DFT results

crystal  space group  system  method  remark  result  experiment
inverse Heusler Mn2CoAl  F-43m  on the lattice of Mn2CoSi  GGA-PBE  doubtful  magnetic moment 0.50 μB per atom  unstrained Mn2CoAl (F-43m): saturation moment per atom = 0.5 μB (polycrystal, 5 K, SQUID magnetometry)
AlCu  P63/mmc  -  MACE-MPA-0 (machine-learned potential)  -  formation energy -0.04 eV per atom  AlCu (C2/m): formation enthalpy = -9.8 kcal/mol (298 K)
cubic tungstic oxide  -  (110) in-plane biaxial strain of +1%  CHGNet 0.3.0 (machine-learned potential)  -  energy relative to the unstrained cell 3.143 meV/atom; mean in-plane stress, positive in tension 3.543 GPa  -
Au4AgIn2Sn  Pmm2  -2.25% axial strain along [100] at fixed cross-section  PET-OMAD-S (machine-learned potential)  -  energy relative to the unstrained cell 2.654 meV/atom; uniaxial stress, positive in tension -1.983 GPa  -
GaN  P63/mmc  -  rSCAN  -  energy relative to the wurtzite structure 548.8 meV/atom  -
L10 titanium aluminide  -  -  GGA-PBE  -  volume 16.2 Å³ per atom  -
KPrH2  P-3m1  at 1.5 GPa  r²SCAN  -  density of states within about 0.2 eV of the Fermi level 1.060 states/eV per atom; mean Fermi velocity 1.578 10⁵ m/s; spin polarisation near the Fermi level 67.99 %; largest spin moment on one atom 2.446 μB  -
Au3CuSn4  P2/m  -2% uniaxial strain parallel to [001]  DFT-LDA  -  density of states within about 0.2 eV of the Fermi level 0.314 states/eV per atom; energy relative to the unstrained cell 1.823 meV/atom; uniaxial stress, positive in tension -1.563 GPa  -